crystal & space group & method & result & observed \\
\hline
tetragonal SnPbCa2Te4 & P4/mmm & r2SCAN+rVV10 & E_f -1.15 eV/atom & - \\
L21 TiFe2Si & - & DD-r2SCANH & calculated E_gap 1.14 eV & TiFe2Si (full Heusler L2_1, Fm-3m): band gap 0.4 eV (film, 300 K, optical absorption) \\